Simulation summary

TaNb2CN2 (P3m1) | GGA-PBEsol | a 2.963 Å | unit-cell parameter c 8.551 Å | density 10.39 g/cc | mean nearest-neighbour distance 2.214 Å
RuCuAl₂ (No. 123) | GGA-PBEsol | a 3.040 Å | unit-cell parameter c 5.649 Å | density 6.953 g/cc | mean nearest-neighbour distance 2.561 Å
zinc-blende CdS, uniaxially strained by +2.4% along [111] | GGA-PBEsol | a 5.851 Å | density 4.793 g/cc | mean nearest-neighbour distance 2.532 Å | d_min(S–first shell) 2.532 Å | maximum first-shell S–neighbour separation r_max 2.541 Å | average strain perpendicular to the loading direction -0.740 % [lab value: unstrained CdS (cubic, F-43m): a = 5.82 Å (X-ray diffraction); unstrained CdS (sphalerite, F-43m): density 4.835 g/cm³ (298 K, X-ray density)]
HfZrCN (No. 156) | GGA-PBEsol | a 3.189 Å | unit-cell parameter c 5.484 Å | density 10.17 g/cc | mean nearest-neighbour distance 2.285 Å
ordered Si₀.₅Ge₀.₅ (No. 164), +3% biaxial strain parallel to (0001) | r²SCAN | a 4.024 Å | unit-cell parameter c 6.411 Å | density 3.720 g/cc | mean nearest-neighbour distance 2.422 Å | d_min(Si–first shell) 2.422 Å | maximum first-shell Si–neighbour separation r_max 2.434 Å
fcc Li | GGA-PBEsol | a 4.314 Å | density 0.574 g/cc | mean nearest-neighbour distance 3.051 Å | mean interatomic distance between lithium and its 12 nearest neighbouring atoms 3.051 Å [lab value: a = 4.41 Å (polycrystal, 77 K, X-ray diffraction), density 0.5445 g/cm³ (ccp, 78 K)]
AlB2-type NbB₂ | GGA-PBEsol | a 3.096 Å | unit-cell parameter c 3.287 Å | density 6.968 g/cc | mean nearest-neighbour distance 2.001 Å | d_min(B–first shell) 1.788 Å | maximum first-shell B–neighbour separation r_max 1.788 Å [lab value: a = 3.11, c = 3.27 Å (C32 (AlB2 type)), density 6.9 g/cm³]
InAl₂BN₄ (No. 111), uniaxially strained by +2% along [001] | GGA-PBEsol | a 4.346 Å | unit-cell parameter c 4.356 Å | density 4.756 g/cc | mean nearest-neighbour distance 1.775 Å | d_min(B–first shell) 1.654 Å | maximum first-shell B–neighbour separation r_max 1.654 Å
α-Ta₂C (No. 164), external pressure of 6 GPa | GGA-PBEsol | a 3.075 Å | unit-cell parameter c 4.889 Å | density 15.50 g/cc | mean nearest-neighbour distance 2.167 Å | d_min(C–first shell) 2.167 Å | maximum first-shell C–neighbour separation r_max 2.167 Å [lab value: Ta2C (P-3m1) at ambient pressure: density 15.1 g/cm³ (298 K); Ta2C (α, hexagonal, P-3m1) at ambient pressure: a = 3.091 Å]
LiPN2 (I-42d) | GGA-PBEsol | a 4.527 Å | unit-cell parameter c 7.257 Å | density 2.945 g/cc | mean nearest-neighbour distance 1.752 Å | d_min(Li–first shell) 2.081 Å | maximum first-shell Li–neighbour separation r_max 2.081 Å [lab value: a = 4.567, c = 7.14 Å (chalcopyrite)]
NaCl-type ScSb, external pressure of 3 GPa | GGA-PBEsol | a 5.735 Å | density 5.872 g/cc | mean nearest-neighbour distance 2.867 Å | d_min(Sc–first shell) 2.867 Å | maximum first-shell Sc–neighbour separation r_max 2.867 Å | volume change -3.796 % [lab value: ScSb (Fm-3m) at ambient pressure: a = 5.859 Å (diffraction)]
Pt₂Si (No. 139), +1% biaxial strain parallel to (001) | GGA-PBEsol | a 3.969 Å | unit-cell parameter c 5.871 Å | density 15.02 g/cc | mean nearest-neighbour distance 2.468 Å | d_min(Si–first shell) 2.468 Å | maximum first-shell Si–neighbour separation r_max 2.468 Å [lab value: unstrained Pt2Si (I4/mmm): density 16.268 g/cm³ (X-ray); unstrained Pt2Si (tetragonal, I4/mmm): a = 3.93, c = 5.91 Å]